Calculated properties

When YRh$_3$Ga (No. 221) is calculated with PET-OMAD-S (machine-learned potential), the volume per atom is 18.3 A^3/atom. When rock-salt LaP (at 4 GPa) is calculated with DFT-r2SCAN, the calculated VBM–CBM gap is 0.00 eV. We ran DFT-PBE on AlBP2 (P3m1) (+1.5% uniaxial strain along [1-100]) and found that its volume per atom is 16.3 A^3/atom. Measurements on SnTe (Fm-3m) at ambient pressure find a bulk modulus of 37.8 GPa (isotropic average of measured elastic constants). We ran PET-OMAD-S (machine-learned potential) on rock-salt SnTe (Fm-3m) (at 1.5 GPa) and found that its bulk modulus B$_0$ is 50 GPa. We ran DFT-PBEsol on Al2PSb (P3m1) (at 0.5 GPa) and found that its min. optical phonon freq. at Γ (imag. as negative) is 61.90 1/cm. We ran DFT-PBEsol on CuAu-ordered Ga$_{0.5}$Al$_{0.5}$As (+0.8% uniaxial strain along [001]) and found that its volume per atom is 22.8 A^3/atom. Experiment gives AuIn2 (Fm-3m) a volume of 22.91 Å³/atom (diffraction). We ran DFT-r2SCAN on fluorite-type AuIn$_2$ and found that its volume per atom is 23.6 A^3/atom. We ran DFT (LDA) on fluorite-type LuH$_2$ (No. 225) (at 8 GPa) and found that its electronic density of states near the Fermi level (within about 0.2 eV) is 0.184 states/eV per atom, its average electron speed at the Fermi level is 7.271 10⁵ m/s, its isotropically averaged Drude plasma energy is 5.321 eV and its product of resistivity and electron mean free path, averaged over directions is 12.88 10⁻¹⁶ Ω m².